First-principles data

## Pt₂Pd₃ intermetallic, film with its surfaces parallel to the (100) planes, about 8 Å thick ({211} on the underlying cubic axes), with Ru for the outermost Pd
WC results
net magnetization: 0.4 μB/atom

## Si₇C (space group P4̄3m)
Tersoff (force field) results
Γ-point frequency of the computational cell's topmost phonon branch: 823.5 cm-1
enthalpy of mixing ΔH_mix with respect to pure Fd3̄m carbon and Fd3̄m silicon: 84.44 meV per atom

## rhombohedral GeSe (space group R3m)
GGA-PBEsol results
cell volume per atom: 22 Å³/atom
measured: GeSe (Pnma): volume 22.57 Å³/atom (diffraction)

## LiZnSb (lithium zinc antimonide) (space group Cmc2₁), point defect Znᵢ[0], 24-atom cell
LDA results
calculated electronic gap between occupied and empty levels: 0.000 eV

## (100)-oriented Ti₂CSi surface (space group P2₁/m), 9.3 Å film
GGA-PBE results
surface energy σ: 1.4 J m-2

## Cd₂HgS₃ (cadmium mercury sulfide) (space group P3m1), point defect Se_S (site 3 of 6), 1 in 18
GGA-PBEsol results
lattice constant a: 4.150 angstrom
lattice constant c: 20.30 angstrom
average bond length at the dopant site (4 nearest neighbors): 2.625 angstrom
ΔV_atom/V_atom: 0.747 %

## InGa₂Al₂Sb₅ (indium gallium aluminum antimonide) (space group R3m), (112̄0) face, 6.7 Å film
LDA results
ionization potential: 4.9 eV

## C15 HfZn₂, point defect Hᵢ[0], 24-atom cell
r²SCAN results
remark: doubtful: the average over energy may be far from the value at the Fermi level itself, and can even change the other way
density of electronic states g(E) within roughly 0.4 eV on either side of the Fermi level: 0.762 states/eV per atom

## gamma-GaSe (space group R3m), Bi substituting for Se (site 2 of 2), 1 in 14
r²SCAN+D3(BJ) results
substitution energy E_sub: 2.3 eV

## Co₃ZnSi₅ (cobalt zinc silicide) (space group P3m1), point defect Co_Zn[0], 36-atom cell
AM05 results
density of electronic states g(E) within roughly 0.4 eV on either side of the Fermi level: 0.514 states/eV per atom
spin polarisation near the Fermi level: -1.32 %
maximum local spin moment: 0.248 Bohr magnetons

## Ni₂Al₅ intermetallic (space group C2/m)
GGA-PBEsol results
density of electronic states g(E) within roughly 0.2 eV on either side of the Fermi level: 0.356 states/eV per atom

## TiSeTe (space group P3̄m1), point defect Se_Te[0], under +1% of biaxial strain in the (0001) plane (on the ordered crystal's own axes), 24-atom cell
PBE+D3(BJ) results
mean outward NN displacement Δr around the defect: -0.064 angstrom
maximum atomic displacement in the host lattice: 0.064 angstrom

## cubic SrF2 (space group Fm-3m), (111) surface, 10.1 Å film
HSE06@PBE results
EA: 1.2 eV

## half-Heusler ScPdSb (space group F-43m), (110) surface, 4.4 Å film
GGA-PBEsol results
EA: 3.5 eV

## SrCu₂Sb₂ (strontium copper antimonide) (space group P4/nmm), (100) face, 11.5 Å film
GGA-PBE results
surface energy σ: 0.6 J m-2

## (100)-oriented Na₃HF₂ surface (space group C2/m), 5.0 Å film
GGA-PBE results
height difference between the highest and lowest nuclei in the film: 3.361 angstrom
shortest interatomic contact: 2.284 angstrom